Ag2In5 (C2/m, #12) by GGA-PBEsol => Debye temperature (elastic) 93.22 K
anti-CdI2-type disilver monofluoride by r²SCAN => cell length a 2.994 angstrom, lattice constant c 5.727 angstrom [experiment: a = 2.977, c = 5.688 Å (diffraction)]
(100)-oriented AlAs2Ga2N surface (Imm2, #44), slab thickness = 3.7 Å by PET-OMat-S (machine-learned potential) => surface energy σ 0.46 J/m2
titanium diantimonide (TiSb2) (I4/mcm, #140), (101) face, slab thickness = 4.3 Å by GGA-PBEsol => nearest-neighbor distance averaged over all atoms 2.770 angstrom, distance between the top and bottom atomic planes of the slab 3.369 angstrom, shortest interatomic distance d_min 2.760 angstrom
(010)-oriented AlGaIn4N6 surface (Cm, #8), slab thickness = 10.2 Å by PBE0@PBE => ionization potential 6.31 eV
(11-20)-oriented anti-CdI2-type dititanium monoxide surface (P-3m1, #164), slab thickness = 7.4 Å by GGA-PBEsol => work function φ 3.19 eV
lead zirconate titanate 50/50 (Pb2ZrTiO6) (Pmm2, #25), Vac_O^0 defect (next to 1 Ti and 1 Zr), 30-atom supercell, elemental reference states by MACE-MPA-0+D3(BJ) (machine-learned potential) => E_form 5.00 eV
O2PbSn (P4/nmm, #129), two-dimensional crystal, 4 ML by HSE06@PBE => ionization potential 5.16 eV
In3NAs2 (P3m1) by r²SCAN => electronic density of states near the Fermi level (within about 0.4 eV) 0.098 states/eV per atom
(11-20)-oriented C2TaZr surface (R-3m, #166), slab thickness = 4.8 Å by GGA-PBE => work function φ 3.79 eV
HgNa4P2 (R-3m, #166), Se_P defect, substitution level 1/8 by GGA-PBEsol => substitutional energy -0.67 eV
(001)-oriented GaLuO3 surface (C2/m, #12), slab thickness = 17.9 Å by PBE+D3(BJ) => ionization potential 6.40 eV
Hf2TiN3 (P-3m1), (10-10) surface, 5.4 Å film by PET-OMAD-S (machine-learned potential) => surface energy σ 2.86 J/m2
Zn2GeO4 (I-42d), (110) surface, 10.1 Å film by GGA-PBE => theoretical E_g^dir 1.826 eV [experiment: bulk Zn2GeO4 (R-3): band gap 4.68 eV]
(010)-oriented GeNiPd surface (Amm2, #38), slab thickness = 11.1 Å by r²SCAN => work function φ 4.69 eV
HfNPPb (R3m, #160), two-dimensional crystal, 2 ML by PBE+D3(BJ) (remark: doubtful) => work function φ 4.99 eV